compound; symmetry; case; theory; remark; result; experiment
Si, doped with 10^20.22 cm⁻³ Ga, grown at 900 °C; -; -; VASP (PBEsol with hybrid band edges); in holes, at the solubility limit; log10 doping limit (cm⁻³) 19.47; -
Ba2CeNiO6 (barium cerium nickel oxide); No. 225; -; r²SCAN+U; -; ΔE_f -2.65 eV atom⁻¹; -
Hf6Hg4C5 (hafnium mercury carbide); No. 164; -; r2SCAN meta-GGA; -; magnetic moment per atom 0.00 Bohr magnetons per atom; -
chalcopyrite CuBSe2; No. 122; -; r²SCAN+rVV10; -; average volume per atom 16.7 Å³/atom; -
TiNbMoB6 (titanium niobium molybdenum boride); No. 187; -; DFT (PBEsol); -; "mass density 6.41 g/cm^3; N(E_F) 0.38 per eV per atom"; -
B2AsP; No. 122; start: r²SCAN; G₀W₀@r²SCAN; -; "minimum direct G0W0 band gap (r2SCAN starting point) 2.22 eV; ΔE_g (direct minus fundamental, G0W0 from r²SCAN) 0.19 eV"; -
Ta2Pt; P4/nmm; (001) surface; r2SCAN meta-GGA; -; E_vac − E_F 4.88 eV; -
SrPd2Si2 (strontium palladium silicide); No. 139; (105) surface; r²SCAN+rVV10; -; γ_surf 1.28 J/m^2; -
GaIn3P4/GaAs (cation first, ε = +0% in GaAs); -; -; our DFT code (r²SCAN); positive if it keeps its carrier in the second material; "VBM offset 0.245 eV; conduction band edge discontinuity at the interface 0.180 eV"; -
ZrAl6; Cmmm; interstitial H; DFT (PBEsol); -; "binding energy for single-H insertion -0.42 eV; relaxation volume of one H interstitial 2.5 Å3; change in total cell magnetisation on addition of one hydrogen atom 0.00 μB"; -
RbScO2 (rubidium scandium oxide); No. 166; -; BEEF-vdW; -; average volume per atom 15.2 Å³/atom; RbScO2 (P63/mmc): volume 14.63 Å³/atom (diffraction)
Si(O)–O–Si dimer capped with H3CO on the left and Br on the right (+1% strain); -; -; DFT (PBE); -; energy cost of strain and steric crowding 0.52 eV per dimer; -
MgZnO2 (magnesium zinc oxide); No. 59; -; HSE06 hybrid DFT; -; computed energy gap 4.26 eV; Mg0.5Zn0.5O (alloy): band gap 4.5 eV (film, metastable solid solution)
BiSCl; No. 164; -; r²SCAN+rVV10; -; "computed ΔE (lowest direct gap − fundamental gap, free-standing 1L) 0.33 eV; IP of the freestanding monolayer 7.08 eV; vacuum level difference across the freestanding monolayer 0.28 eV; computed bandgap difference ΔE_g (isolated layer minus bulk crystal) 0.64 eV; net magnetic moment per unit area of a freestanding monolayer 0 μB per nm²"; -
GaAlSiO5; P-1; -; r2SCAN meta-GGA; -; "mass density 4.43 g/cm^3; energy above the convex hull of competing phases 26 meV atom⁻¹; cohesive energy (E_coh) 5.96 eV atom⁻¹"; -
Dy6Ni16Si7 (dysprosium nickel silicide); No. 225; H_i center; r2SCAN meta-GGA; 4f moments left out; "binding energy for single-H insertion 1.38 eV; relaxation volume of one H interstitial -0.9 Å3; change in total cell magnetisation on addition of one hydrogen atom 0.00 μB"; -
Ba2GaSbO6; No. 225; -; an optimally tuned hybrid (PBE-based); -; "tuned SR EXX fraction 24.9 %; quadratic spread of the Wannier function used to tune the functional 0.95 Å²"; -
Mg in Al at 220 °C and +0.6 GPa; -; -; PBEsol barriers and modes in the five-frequency model; positive pressure is hydrostatic tension; base-10 logarithm of the solute diffusivity D in cm²/s -14.52; -
intermetallic MgAu9 (20-21) surface; No. 164; -; r2SCAN meta-GGA; -; E_vac − E_F 4.92 eV; -
CuScO2 with Mg impurities at 10^19 cm⁻³, obtained under growth conditions of T = 780 °C, anion share 0.75 and Cu share 1; -; -; HSE06 defect energies in mass-action equilibrium; in holes, at the solubility limit; log10 doping limit (cm⁻³) 18.50; -
ZnTe (dopant: P, doping density: 10^19.45/cm³, growth: 1000 °C at anion share 0.31); -; -; HSE (33% exact exchange) defect energies in mass action; -; "log₁₀(p/cm⁻³) 19.44; log₁₀ of the concentration of compensating charges in cm⁻³ 17.43"; -
CaNbN2 (calcium niobium nitride); No. 166; -; DFT (PBE); -; average volume per atom 12.2 Å³/atom; -
KLaS2 (potassium lanthanum sulfide); No. 166; -; r2SCAN meta-GGA; -; "mass density 3.45 g/cm^3; energy above the convex hull of competing phases -127 meV atom⁻¹; cohesive energy (E_coh) 4.87 eV atom⁻¹"; -
Sr2SiSe4; No. 4; -; r²SCAN+rVV10; -; average volume per atom 27.7 Å³/atom; -
SrCa4O5; R-3m; -; r2SCAN meta-GGA; -; "self-trapping energy E_ST of a hole 0.25 eV; position of the hole polaron level relative to the valence band edge 1.04 eV"; -
TlAlCr2O8 (thallium aluminum chromium oxide); No. 12; (001) surface; r2SCAN meta-GGA; -; "electron affinity (semilocal DFT) 4.26 eV; semi-local DFT ionization potential (IP) 6.86 eV"; -
LaPt3Ge2 (lanthanum platinum germanide); No. 191; -; r2SCAN meta-GGA; -; magnetic moment per atom 0.00 Bohr magnetons per atom; -
TiRe4OsN2 (titanium rhenium osmium nitride); No. 187; (20-21) surface; r2SCAN meta-GGA; -; γ_surf 3.37 J/m^2; -
Rh4Cu2Ge2H; No. 5; spin-restricted; r2SCAN meta-GGA; -; computed energy gap 0.00 eV; -
Pt/Pd/Ir(111) (ε = −1.5%); -; -; RPBE with the computational hydrogen electrode; -; ORR overpotential η_ORR 0.405 V; -
BiSbCl6; No. 143; -; HSE06+D3; -; computed energy gap 4.52 eV; -
MgBeTe2; I-42d; -; r²SCAN+rVV10; -; ΔE_f -0.71 eV atom⁻¹; -